Calculated properties

| formula | symmetry | case | method | remark | ΔE_f [eV per atom] | observed |
|---|---|---|---|---|---|---|
| zinc-blende beryllium monoxide | - | - | DFT-r2SCAN | - | -3.01 | BeO (P63mc): formation enthalpy = -609.4 kJ/mol, or -3.158 eV/atom (298 K, Kubaschewski thermochemical tables) |
| trigonal Hf2NbN3 | No. 164 | - | SevenNet-0 (machine-learned potential) | - | -1.54 | - |
| BaSr2Sn3O9 | P4/mmm | - | vdW-DF-cx | doubtful: it includes the strain energy of another functional's geometry | -2.35 | - |
| tetragonal LiZnPSe4 | No. 82 | - | DFT-PBEsol | - | -0.48 | - |
| monoclinic Zr4PtZn | No. 12 | - | PBE+rVV10L | doubtful: it includes the strain energy of another functional's geometry | -0.43 | - |
| trigonal Ge2Si9C | No. 156 | - | DFT-PBEsol | - | 0.18 | - |
| tetragonal WPt | No. 123 | - | PET-OMat-S (machine-learned potential) | - | -0.18 | - |
| tetragonal TaSiC2 | No. 115 | - | rVV10 | doubtful: it includes the strain energy of another functional's geometry | 0.20 | - |
| trigonal ordered GaTe0.5Se0.5 | No. 156 | - | MACE-MPA-0+D3(BJ) (machine-learned potential) | - | -0.44 | - |
| tetragonal SrCo9Ge4 | No. 140 | - | DFT-PBE | - | -0.19 | - |
| trigonal LiIn2 | No. 164 | - | PBEsol+D3(BJ) | doubtful: it includes the strain energy of another functional's geometry | -0.17 | - |
| Heusler AuCuZn2 | - | - | PBEsol+SOC | doubtful: it includes the strain energy of another functional's geometry | -0.14 | - |
| 14H-carborundum | No. 156 | - | PET-OMat-S (machine-learned potential) | - | -0.26 | SiC (phase not stated): formation enthalpy = -65.3 kJ/mol, or -0.338 eV/atom (298 K, marked uncertain) |
| HfTaN2 | P-6m2 | - | SCAN | doubtful: it includes the strain energy of another functional's geometry | -1.54 | - |
| HfSi6C7 | R3m | - | DFT-r2SCAN | doubtful: it includes the strain energy of another functional's geometry | -0.26 | - |
| cubic TiPtSi | No. 216 | - | DFT-r2SCAN | - | -1.06 | - |
| orthorhombic ordered Mg0.375Hg0.375Zn0.25Se | No. 35 | - | PET-OMat-S (machine-learned potential) | - | -0.71 | - |
| monoclinic ScAlSi2O7 | No. 5 | - | DFT (LDA) | doubtful: it includes the strain energy of another functional's geometry | -3.42 | - |
| HfSiC2 | R3m | - | DFT (LDA) | doubtful: it includes the strain energy of another functional's geometry | 0.01 | - |
| monoclinic PtNi3GeSi3 | No. 6 | - | MACE-MPA-0 (machine-learned potential) | - | -0.49 | - |
| trigonal Ba5V3Mn2O15 | No. 164 | - | PBE+U | - | -2.71 | - |
| YScAlN3 | Pmmm | - | PET-MAD-S 1.6+D3(BJ) (machine-learned potential) | - | -1.75 | - |
| Sc2InN3 | I4/mmm | - | DFT (LDA) | - | -1.57 | - |
| hexagonal ordered Al0.25Ga0.75BNP | No. 187 | - | PBE+D3(BJ) | - | -0.17 | - |
| tetragonal SrAlP | No. 129 | - | DFT-PBE | - | -0.64 | - |
| orthorhombic La4Ni13C4 | No. 65 | - | DFT-PBE | - | -0.28 | - |
| tetragonal RbTlO | No. 129 | - | SevenNet-l3i5+D3(BJ) (machine-learned potential) | - | -0.86 | - |
| trigonal InGa2PAs2 | No. 156 | - | WC | doubtful: it includes the strain energy of another functional's geometry | -0.26 | - |
| rhombohedral Sb2Se2Te | No. 166 | - | PET-OMAD-S (machine-learned potential) | doubtful: it includes the strain energy of another functional's geometry | -0.18 | - |
| trigonal Hf2MoCN2 | No. 156 | - | DFT-PBE | doubtful: it includes the strain energy of another functional's geometry | -1.08 | - |
| monoclinic ordered Sc0.75In0.25N | No. 12 | ordered C2/m structure with 46% unlike-atom pairs | LAK | doubtful: it includes the strain energy of another functional's geometry | -1.53 | - |
| trigonal ordered Hg0.5Zn0.5Te | No. 156 | ordered P3m1 structure with 33% unlike-atom pairs | DFT-PBE | - | -0.29 | - |